Computed values

1. Ni₃Fe (space group I4/mmm): PBE density of states within about 0.2 eV of the Fermi level 0.975 states/eV per atom, mean Fermi velocity 2.450 10⁵ m/s, spin polarisation near the Fermi level -67.26 %, largest spin moment on one atom 2.782 μB [experiment: Ni3Fe (Pm-3m): ordered moment 2.97 μB (for Fe, neutron diffraction)]
2. Ni₂Cl₃Br (space group C2/m), +1% biaxial strain in the (001) plane: rev-vdW-DF2 lattice constant a 12.22 Å, lattice constant b 7.064 Å, lattice constant c 6.085 Å, density 4.038 g/cm³, mean distance to the nearest neighbour 2.418 Å, shortest distance from Ni to its first shell of neighbours 2.395 Å
3. InGa₃O₆ (space group Cm), +4.5% biaxial strain in the (010) plane: PBE lattice constant a 13.38 Å, lattice constant b 3.107 Å, lattice constant c 6.280 Å, density 5.480 g/cm³, mean distance to the nearest neighbour 1.939 Å, shortest distance from Ga to its first shell of neighbours 1.867 Å
4. L10 PtPd: PBEsol lowest optical phonon at the zone centre (negative if imaginary) 150.3 cm⁻¹
5. TaNbC (space group P3m1), +3% uniaxial strain along [0001], other dimensions held: PW91 density of states within about 0.4 eV of the Fermi level 0.377 states/eV per atom
6. WMoC2 (space group Pmm2), +1.6% uniaxial strain along [010], other dimensions held: r2SCAN mean distance to the nearest neighbour 2.203 Å, shortest distance from W to its first shell of neighbours 2.194 Å, longest distance from W to its first shell of neighbours 2.211 Å
7. SnGeSi₆ (space group P1), P1 order with 56% unlike pairs: GFN1-xTB (tight binding) volume 23 Å³ per atom
8. Cu3Au-type TiPt₃: EAM (force field) shear modulus (Hill average) 47.57 GPa, Young's modulus (Hill average) 133.1 GPa, elastic constant C11 261.2 GPa, elastic constant C12 199.1 GPa, elastic constant C44 63.32 GPa, Poisson's ratio (Hill average) 0.399
9. antiperovskite ZnCNi₃: r2SCAN volume 10 Å³ per atom
10. ZnPb₂O₃, freestanding sheet, on the lattice of ZnSn2O3: HSE06 ionization potential 4.9 eV
11. AlBN₂ (space group P4̄m2), +1% biaxial strain in the (100) plane: PBE mean electron mass 0.42 electron masses
12. AlBiFe₂O₆ (space group R3), on the lattice of TiBiFe2O6: LDA largest spin moment on one atom 3.550 μB